[DFT (r2SCAN)] L10 AuCu (P4/mmm), +2% uniaxial strain along [100], other dimensions held: lowest optical phonon at the zone centre (negative if imaginary) = 128.4 cm⁻¹
[BEEF-vdW] RuTi3 (Cmcm): density of states within about 0.2 eV of the Fermi level = 1.057 states/eV per atom, energy relative to the Immm structure = 35.58 meV/atom
[DFT (LDA)] Pb2Cd2SSe3 (P3m1): calculated smallest direct gap = 1.408 eV
[optB88-vdW] Sc2PBi (P63/mmc): density of states within about 0.2 eV of the Fermi level = 0.613 states/eV per atom
[PET-MAD-S 1.6+D3(BJ) (machine-learned potential)] CsMg4PAs2 (P4/mmm): bulk modulus = 32 GPa
[DFT (r2SCAN)] Mn3Nb2Ge (R-3m): volume = 14 Å³ per atom
[r²SCAN+rVV10] SnHgSe (Cmme): formation energy = -0.3 eV per atom
[vdW-DF-cx] alpha-N (Pa-3), at 3 GPa (remark: without LO-TO splitting): highest zone-center phonon = 2280 cm⁻¹; vs experiment: N2 (Pa-3) at ambient pressure: highest zone-centre phonon = 2328 cm⁻¹ (Raman)
[r²SCAN+rVV10] AuSrH3 (R3m): formation energy = -0.4 eV per atom
[MS2] SnTiO4 (I-4m2) (remark: doubtful: it includes the strain energy of another functional's geometry): formation energy = -2.4 eV per atom
[DFT (PBEsol)] InYF4 (C2/c): hole mass (harmonic mean over directions) = 1.189 m_e, shear modulus (Hill average) = 14.36 GPa, Young's modulus (Hill average) = 32.47 GPa, Poisson's ratio (Hill average) = 0.131, longitudinal speed of sound in a polycrystal = 2.847 km/s
[DFT (PBEsol)] AlGaPSb (Pmc21): shear modulus (Hill average) = 36.48 GPa, Young's modulus (Hill average) = 92.40 GPa, Poisson's ratio (Hill average) = 0.266, Vickers hardness (empirical estimate) = 5.509 GPa, longitudinal speed of sound in a polycrystal = 5.178 km/s
[SevenNet-0 (machine-learned potential)] fcc Au, +3% biaxial strain in the (111) plane, other dimensions held: energy relative to the unstrained cell = 24.37 meV/atom, mean in-plane stress, positive in tension = 6.538 GPa
[DFT (PBEsol)] Rb2H2Te (C2/c), +1.6% biaxial strain in the (100) plane, other dimensions held (remark: without LO-TO splitting): highest zone-center phonon = 4059 cm⁻¹
[PET-MAD-S 1.6 (machine-learned potential)] TaNbPd (P4/nmm): formation energy = -0.2 eV per atom
[DFT (r2SCAN)] Mo3RuNb4 (P4/mmm): resistivity from phonons at 300 K (in the basal plane) = 8.873 μΩ cm, resistivity from phonons at 300 K (along c) = 15.84 μΩ cm, electron-phonon coupling constant λ = 0.343, electrons' mean free path at 300 K = 11.22 nm
[WC] AgK2Sb (Cmcm), -0.75% uniaxial strain along [100]: energy relative to the unstrained cell = 0.223 meV/atom, uniaxial stress, positive in tension = -0.289 GPa
[PET-OMat-S (machine-learned potential)] BiLi2Rb (R3m): lowest optical phonon at the zone centre (negative if imaginary) = 32.42 cm⁻¹
[DFT (r2SCAN)] HgBi2 (P-3m1): volume = 34 Å³ per atom
[DFT (r2SCAN)] Ba2GaAl (R3m): density of states within about 0.2 eV of the Fermi level = 0.476 states/eV per atom, mean Fermi velocity = 2.611 10⁵ m/s
[DFT (PBEsol)] ZnRhPtTi (I-4m2), on the lattice of TiPtNiZn: density of states within about 0.2 eV of the Fermi level = 0.405 states/eV per atom, mean Fermi velocity = 5.777 10⁵ m/s, Drude plasma energy (mean over directions) = 5.439 eV, Drude plasma energy (along c) = 7.391 eV, resistivity times mean free path, ρλ (mean over directions) = 10.43 10⁻¹⁶ Ω m², resistivity times mean free path, ρλ (in the basal plane) = 19.38 10⁻¹⁶ Ω m²
[r²SCAN-L] V2W3C5 (P-6m2): volume = 10 Å³ per atom
[PET-OMat-S (machine-learned potential)] MoCu (Amm2): volume = 14 Å³ per atom
[DFT (r2SCAN)] CaMgO2 (R-3m), -2.4% biaxial strain in the (0001) plane, other dimensions held: lowest optical phonon at the zone centre (negative if imaginary) = 231.5 cm⁻¹, mean electronic relative permittivity = 3.384, long-wavelength refractive index (mean over directions) = 1.840, birefringence (extraordinary less ordinary index) = 0.011